DFT results

CaLi2In (Fm-3m, cubic), on the lattice of CaAu2In; HISS+SOC; near-Fermi-level density of states (DOS, window half-width ≈ 0.2 eV) 0.494 states/eV per atom; Fermi velocity averaged over the Fermi surface 5.227 10⁵ m/s
Sr2WCO6 (P-1, triclinic); DFT (r2SCAN) (remark: doubtful); m_e* 0.38 m_0
ScCuS2 (R3m, rhombohedral); hybrid DFT (HSE06); calculated direct gap E_g,dir 2.664 eV [observed: ScCuS2 (P3m1): smallest direct gap = 2.3 eV (optical absorption)]
HfCu (P4/nmm); DFT (PBEsol); lowest Γ-point phonon frequency excluding acoustic modes (imaginary reported as negative) 122.3 cm⁻¹
AlB2-type HfB2 (P6/mmm), -1% uniaxial strain along [1-100]; DFT (r2SCAN); cell volume per atom 9.8 Å3/atom [observed: unstrained HfB2 (P6/mmm): volume = 9.90 Å³/atom (diffraction)]
HfTaSi (Fmmm); HSE12; near-Fermi-level density of states (DOS, window half-width ≈ 0.2 eV) 0.411 states/eV per atom
PbSi5C6 (Pmm2, orthorhombic); r²SCAN+rVV10 (remark: doubtful); m_e* 0.39 m_0
NiAs-type aluminium arsenide (P63/mmc, hexagonal); DFT (PBEsol); lowest Γ-point phonon frequency excluding acoustic modes (imaginary reported as negative) 156.5 cm⁻¹
ZrTeHI (R3m); rVV10; elastic tensor component C33 45.48 GPa; elastic tensor component C44 9.96 GPa; ν_H 0.259
LaAg5F8 (I-4m2, tetragonal); hybrid DFT (HSE06); calculated direct gap E_g,dir 3.021 eV
AgAuAl2O4 (P-6m2, hexagonal), 1 + 1 superlattice; DFT (r2SCAN); mean phonon thermal conductivity κ_ph at a temperature of 300 K 36.47 W/(m·K); κ_L perpendicular to c at 300 K 42.13 W/(m·K); κ_L along the c axis at 300 K 25.14 W/(m·K); directionally averaged lattice thermal conductivity at 300 K without isotope scattering 36.71 W/(m·K)
full-Heusler TaFe2Al (Fm-3m, cubic), +0.8% biaxial strain in the (110) plane; PET-OMat-S (machine-learned potential); strain-induced change in total energy 2.268 meV atom⁻¹; direction-averaged in-plane stress σ_ip (positive for tension) 3.472 GPa
SrCuSeF (P4/nmm, tetragonal); PET-OMAD-S (machine-learned potential); elastic tensor component C44 32.38 GPa; ν_H 0.296; polycrystalline longitudinal sound velocity 4.200 km s⁻¹; transverse wave speed c_T in a polycrystalline solid 2.261 km s⁻¹; Debye temperature Θ_D from the average sound velocity 289.2 K
Mg2Ga2O5 (R3m, rhombohedral); DFT (PBEsol); cell volume per atom 11.0 Å3/atom
Hf2W3 (R-3m); hybrid DFT (HSE06); elastic tensor component C33 338.4 GPa; elastic tensor component C44 69.34 GPa; ν_H 0.343; polycrystalline longitudinal sound velocity 4.210 km s⁻¹; transverse wave speed c_T in a polycrystalline solid 2.061 km s⁻¹; Debye temperature Θ_D from the average sound velocity 264.2 K
TaRu2Co (P4/mmm, tetragonal); DFT (r2SCAN); near-Fermi-level density of states (DOS, window half-width ≈ 0.2 eV) 1.029 states/eV per atom; Fermi velocity averaged over the Fermi surface 4.091 10⁵ m/s; direction-averaged Drude plasma frequency 6.479 eV; Drude plasma frequency for light polarized in the basal plane 6.480 eV; intraband plasma energy for polarisation parallel to the c axis 6.479 eV; (ρλ)_avg over directions 5.924 10⁻¹⁶ Ω m²
AlPbO3 (P-31m, trigonal), -1% uniaxial strain along [11-20]; HSE12; calculated direct gap E_g,dir 1.861 eV
LaCuNiP2 (I-4m2, tetragonal); hybrid DFT (HSE06) (remark: doubtful: it relaxed to a cell whose proportions differ from the given one's by over 8%); E_f -0.95 eV/atom
Lu6TeO12 (R-3, rhombohedral); DFT (r2SCAN); E_f -3.38 eV/atom
KAsF4 (C2, monoclinic); PBEsol+D3; calculated bandgap energy 4.71 eV
Ta2S5 (C2/c, monoclinic); SevenNet-l3i5+D3(BJ) (machine-learned potential); cell volume per atom 20.2 Å3/atom
PtTeF2 (P21/m, monoclinic); DSH; calculated direct gap E_g,dir 2.514 eV
Mn3Te4 (R-3m, rhombohedral); hybrid DFT (HSE06) (remark: doubtful); near-Fermi-level density of states (DOS, window half-width ≈ 0.2 eV) 0.283 states/eV per atom; spin polarisation near the Fermi level 99.70 %
Na2In2OSe3 (C2), on the lattice of Na2Ga2OSe3; DFT (PBEsol); calculated bandgap energy 1.26 eV